When SrAgFeO₃ (space group P2/m, #10) is calculated with DFT-r2SCAN, the largest atomic spin magnetic moment is 2.731 μB.

When rutile cobalt(II) fluoride (+1.6% biaxial strain in the (001) plane) is calculated with DFT (LDA), the largest atomic spin magnetic moment is 2.648 μB. When unstrained CoF2 (P42/mnm) is measured, the ordered moment is 2.57 μB (for Co, at a low temperature).

When NaCa₃VO₆ (space group R3̄c, #167) is calculated with DFT-r2SCAN, the largest atomic spin magnetic moment is 0.000 μB.

When NiAs-type manganese telluride (-2% biaxial strain in the (0001) plane) is calculated with DFT-HSE06, the largest atomic spin magnetic moment is 4.379 μB. Experiment gives unstrained MnTe (P63/mmc) an ordered moment of 4.62 μB (single crystal, for Mn, 2 K, single-crystal neutron diffraction).

When CrMoCN (space group P3m1, #156) is calculated with DFT-HSE06, the largest atomic spin magnetic moment is 1.498 μB.

We ran DFT-PBE on MgMnO₃ ilmenite and found that its largest atomic spin magnetic moment is 2.379 μB. As measured, it has an ordered moment of 2.527 μB (for Mn, 3 K, powder neutron diffraction).

We ran PBEsol+U on chromium niobate (space group Cmmm, #65) (spins alternating (001) planes) and found that its largest atomic spin magnetic moment is 2.916 μB.

When HfV₃O₈ (space group Pm, #6) is calculated with LDA+U, the largest atomic spin magnetic moment is 1.092 μB.

We ran PBE+U on Li₃Co₃MnO₈ (space group R3̄m, #166) and found that its largest atomic spin magnetic moment is 3.080 μB.

We ran DFT-PBEsol on Mg3NiO4 (space group Pm-3m) (remark: not the ground state; doubtful) and found that its largest atomic spin magnetic moment is 0.373 μB.

We ran RPBE on spinel manganese gallate (remark: not the ground state) and found that its largest atomic spin magnetic moment is 4.206 μB. When it is measured, the ordered moment is 3.6 μB (spinel, for Mn, Mn2+ on tetrahedral A sites, neutron diffraction).

We ran HSE03 on Mn₂ZnS₃ (space group C2/m, #12) (C2/m order) (remark: not the ground state) and found that its largest atomic spin magnetic moment is 4.486 μB.

When CoV₂O₃F₆ (space group C2, #5) is calculated with DFT-r2SCAN, the largest atomic spin magnetic moment is 2.980 μB.

We ran DFT-r2SCAN on rhombohedral chromium tribromide and found that its largest atomic spin magnetic moment is 2.991 μB. In experiments on CrBr3 (R-3), the ordered moment is 2.83 μB (rhombohedral BiI3 type, for Cr, polarized neutron diffraction).

We ran DFT-r2SCAN on Au10NiPb3O12 (space group C2) and found that its largest atomic spin magnetic moment is 1.640 μB.

When CaCu3Sn4O12 (space group Im-3) is calculated with DFT-PBE, the largest atomic spin magnetic moment is 0.584 μB.